With DFT-r2SCAN, we obtain for Ni₂SiP₃ in P2₁, #4 an E_f of -0.3 eV per atom.
With DFT-r2SCAN, we obtain for the (100) face of Na₂MgO₂ in Immm, #71 a surface energy per unit area of 0.6 J/m².
Calculations on RaGe in P2₁2₁2₁, #19 with DFT-r2SCAN yield an E_f of -0.5 eV per atom.
With r²SCAN+U, we obtain for Sn₈W₈O₃₃ in P1, #1 a volumetric mass density of 7.35 g cm⁻³ and an energy relative to the most stable decomposition products of 44 meV per atom.
Calculations on the (010) face of Ba₂V₂O₇ in P1̄, #2 with HSE06, as a correction to r²SCAN yield a HSE06 electron affinity of 2.63 eV and an IP_HSE06 of 7.88 eV.
With r²SCAN+rVV10, we obtain for Hg₂AsCl in Pmma, #51 an E_f of -0.4 eV per atom.
Calculations on CdBeTe₂ in I4̄2d, #122 with HSE06 with spin-orbit coupling where it matters, averaged at 300 K yield a ⟨mh*⟩ (HSE06) of 0.49 mₑ.
Calculations on Sc3NiZn2N in Fd-3m with DFT-r2SCAN yield a total magnetic moment per atom of 0.0 Bohr magnetons per atom.
Calculations on ZrMoO₄ in P2₁/c, #14 with SCAN yield an atomic volume of 12 Å3/atom.
Calculations on BaPbTeSe in P4mm, #99 with r²SCAN+rVV10 yield a shear modulus G of 14 GPa and a tensile modulus of 36 GPa.
With DFT-r2SCAN, we obtain for Ca2ZnN2 in I4/mmm a bulk modulus K of 88 GPa.
Calculations on Nb2O5 in C2/c with DFT-HSE06 yield an atomic volume of 14 Å3/atom. In the lab, it shows a volume of 11.91 Å³/atom (diffraction).
Calculations on Ge2As2Te5 in P63mc with rev-vdW-DF2 yield a total magnetic moment per atom of 0.0 Bohr magnetons per atom.
With DFT-r2SCAN, we obtain for AlB2-type YB₂ in P6/mmm, #191 an E_f of -0.6 eV per atom.
Calculations on WOs3B6 in P-6m2 with DFT-r2SCAN yield an atomic volume of 10 Å3/atom.
With DFT-r2SCAN, we obtain for Ti2Ta4C5 in C2/m a bulk modulus K of 261 GPa.
With DFT-r2SCAN, we obtain for KYHf₂Te₂O₁₂ in P3̄, #147 a ⟨γ⟩_Wulff of 0.61 J/m², a Wulff area fraction of the main facet family of 50 %, a flatness of the equilibrium crystal shape of 3.14, a Wulff shape elongation of 1, a particle sphericity from the Wulff construction of 0.73 and a formation energy at a particle size of 5 nm of -2.372 eV per atom.
Calculations on Ba₈Bi₈AtCl₃₉ in P2, #3 with DFT-r2SCAN (remark: or more) yield an electron effective mass in the heaviest direction of 50 mₑ.
With DFT-r2SCAN, we obtain for the (102) surface of ThOs2P2 in P4/nmm a surface energy per unit area of 1.7 J/m².
Calculations on ScHfAsS₂ in R3̄m, #166 with r²SCAN+D4 yield a volumetric mass density of 5.43 g cm⁻³ and an energy relative to the most stable decomposition products of 78 meV per atom.
With r²SCAN+U, we obtain for MnHf(BO3)2 in R-3 an atomic volume of 10 Å3/atom.
With DFT-r2SCAN, we obtain for Ni₃Cu₂ in R3̄m, #166 a bulk modulus K of 194 GPa.
With DFT-r2SCAN, we obtain for Ti₆Sn₂C₅ in P3̄m1, #164 a total magnetic moment per atom of 0.0 Bohr magnetons per atom.
Calculations on TiV2Tc3 in P4/mmm with DFT-r2SCAN yield a bulk modulus K of 251 GPa.
With DFT-r2SCAN, we obtain for Bi₁₂HfO₂₀ in I23, #197 a shear modulus G of 33 GPa and a tensile modulus of 83 GPa.
With r²SCAN+rVV10, we obtain for NaTa₄Ni₂₀Cu₄Te₄ in P4/mmm, #123 a shear modulus G of 30 GPa and a tensile modulus of 80 GPa.
Calculations on ordered Hf₂In₀.₅Ga₀.₅N in Pmmn, #59 with DFT-r2SCAN yield an atomic volume of 16 Å3/atom.
Calculations on CaGa2O4 in Pna21 with DFT-r2SCAN yield an E_f of -2.4 eV per atom.
With DFT-r2SCAN, we obtain for Ag₁₁V₄O₁₆ in P1̄, #2 a shear modulus G of 15 GPa and a tensile modulus of 41 GPa.
Calculations on ordered GeSe₁.₅S₀.₅ in I4₁/acd, #142 with r²SCAN+rVV10 yield a total magnetic moment per atom of 0.0 Bohr magnetons per atom.
Calculations on ordered SrSn₂TeSe₁.₅S₀.₅ in P3m1, #156 with r²SCAN+rVV10 yield an E_f of -1.0 eV per atom.
With DFT-HSE06, we obtain for SrTi₂O₄ in Cmcm, #63 an E_f of -3.1 eV per atom.